First-principles data

Q: What does BEEF-vdW give for La3CeCu2O8 (Amm2) (at 6 GPa)?
A: The spin polarization P close to the Fermi level is 16.87 % and the largest local magnetic moment (spin contribution) is 0.157 μB.

Task: estimate the DFT-r2SCAN result for Ag3AsO4 (P-43n) (at 4 GPa).
Answer: density of states within about 0.4 eV of the Fermi energy 0.250 states/eV per atom

Q: What does PBEsol+D3(BJ) give for Ba2Mg4PbSn3 (P-4m2) (remark: doubtful: it includes the strain energy of another functional's geometry)?
A: The enthalpy of formation is -0.53 eV per atom.

Q: What does SevenNet-l3i5+D3(BJ) (machine-learned potential) give for Ga3AlN3P (R3m) (-0.5% biaxial strain in the (0001) plane)?
A: The elastic strain energy is 0.507 meV/atom and the mean in-plane normal stress in the tension-positive convention is -1.305 GPa.

Task: estimate the PET-OMat-S (machine-learned potential) result for CoPt6Fe5 (Cmmm).
Answer: lowest zone-center optical phonon frequency (negative if imaginary) 71.23 cm-1

Q: What does HISS give for C4F6 (R-3m) (+2% biaxial strain in the (0001) plane)?
A: The calculated bandgap is 8.54 eV.

Task: estimate the DFT-HSE06 result for Ba2SnTe3 (C2/c) (at 3 GPa).
Answer: calculated bandgap 1.94 eV

Q: What does optB88-vdW give for NaLaTa2O6 (Fm-3m)?
A: The enthalpy of formation is -3.19 eV per atom.

Q: What does HSE06@PBE give for a free-standing 2D crystal of SnSe?
A: The calculated minimum direct energy gap is 1.093 eV.

Measurements on Gd2O3 (Ia-3) find a volume of 15.70 Å³/atom (diffraction).
Q: What does DFT-PBEsol give for B-type Gd2O3?
A: The volume is 14.2 Å³/atom.

Task: estimate the LDA (VWN) result for Pt5CuP (P4/mmm).
Answer: density of states within about 0.2 eV of the Fermi energy 0.790 states/eV per atom

Q: What does PET-OMat-S (machine-learned potential) give for Fe2Co (Cmcm)?
A: The enthalpy of formation is -0.03 eV per atom.

Task: estimate the DFT-HSE06 result for Rb3ReO4 (Imm2) (on the lattice of Cs3ReO4) (remark: doubtful).
Answer: direction-averaged hole mass mh (harmonic mean) 3.923 m₀

Task: estimate the DFT-HSE06 result for Cu2FeAlO4 (P312).
Answer: calculated bandgap 1.53 eV

Task: estimate the MACE-MPA-0 (machine-learned potential) result for cubic pyrochlore Pb2Ta2O7.
Answer: volume 14.3 Å³/atom

Q: What does B1WC give for ordered Sc2Si1.5Ge0.5O7 (R-3m)?
A: The energy at which optical absorption first reaches 10 per micrometre is 6.215 eV, the reflectance R at λ = 589 nm is 10.75 %, the index of refraction at 589 nm is 1.975, the absorption index k at 589 nm is 0.000, the index of refraction at 193 nm is 2.650 and the absorption index k at 193 nm is 0.228.

Task: estimate the GFN1-xTB (tight binding) result for Sn4Ge10SiC (P1).
Answer: volume 23.7 Å³/atom

Experimentally, TaB2 (P6/mmm) has a bulk modulus of 336.3 GPa (AlB2-type hexagonal, powder, equation of state from high-pressure X-ray diffraction).
Q: What does SevenNet-0 (machine-learned potential) give for hexagonal TaB2?
A: The bulk modulus is 306 GPa.

Experiment gives C12H14MnN4O14 (P-1) a volume of 9.99 Å³/atom (297 K, diffraction).
Task: estimate the BEEF-vdW result for C12H14MnN4O14 (P-1).
Answer: volume 10.6 Å³/atom

Task: estimate the MACE-MPA-0 (machine-learned potential) result for Zn2Ge (Fm-3m).
Answer: bulk modulus 61 GPa

Task: estimate the MACE-MPA-0 (machine-learned potential) result for HfMo3Ti2N6 (P3m1).
Answer: isotropic shear modulus μ (Hill approximation) 147.9 GPa, Young's modulus (Voigt–Reuss–Hill average) 385.1 GPa, elastic tensor component C11 515.1 GPa, elastic tensor component C12 202.8 GPa, elastic tensor component C13 222.1 GPa and elastic tensor component C33 603.8 GPa

Q: What does MVS give for HfRh3B (Pm-3m)?
A: The calculated bandgap is 0.00 eV.

Task: estimate the DFT-r2SCAN result for Pt2Cu3Al5 (P4/mmm) (+1.2% uniaxial strain along [110]).
Answer: a-axis lattice constant 3.103 Å, unit cell dimension c 14.16 Å, density 8.717 g/cm^3, average nearest-neighbour interatomic distance 2.584 Å, shortest Al nearest-neighbour distance 2.565 Å and longest Al–neighbour distance in the first coordination sphere 3.103 Å

Task: estimate the r²SCAN+rVV10 result for HfTaSeTe3 (Pm) (-2% biaxial strain in the (001) plane).
Answer: volume 26.7 Å³/atom

Q: What does HSE06+D3 give for C6H12N2PdS4 (P-1)?
A: The calculated bandgap is 3.43 eV.

Experiment gives unstrained InGaS3 (P61) a band gap of 2.73 eV (imaging spectroscopic ellipsometry).
Q: What does TASK give for InGaS3 (P6_1) (+2% biaxial strain in the (0001) plane)?
A: The calculated minimum direct energy gap is 3.599 eV.

Q: What does optPBE-vdW give for CaCoIn2 (Cmcm) (on the lattice of CaIrIn2)?
A: The density of states within about 0.2 eV of the Fermi energy is 0.805 states/eV per atom.

Task: estimate the optB88-vdW result for V5Pd (P4/mmm).
Answer: density of states within about 0.2 eV of the Fermi energy 1.158 states/eV per atom

Q: What does DFT-PBEsol give for PbCdSn2SeS3 (Cm)?
A: The calculated bandgap is 0.29 eV.

Q: What does MACE-MPA-0 (machine-learned potential) give for Pb6SnSSe6 (R3m)?
A: The isotropic shear modulus μ (Hill approximation) is 21.66 GPa, the Young's modulus (Voigt–Reuss–Hill average) is 55.92 GPa, the elastic tensor component C11 is 72.10 GPa, the elastic tensor component C12 is 26.18 GPa, the elastic tensor component C13 is 35.57 GPa and the elastic tensor component C33 is 62.19 GPa.

Task: estimate the DFT-HSE06 result for V3Al (P6_3/mmc).
Answer: enthalpy of formation -0.14 eV per atom

Task: estimate the DFT-HSE06 result for GeSi5C6 (P-4m2) (on the lattice of SnSi5C6).
Answer: calculated minimum direct energy gap 2.302 eV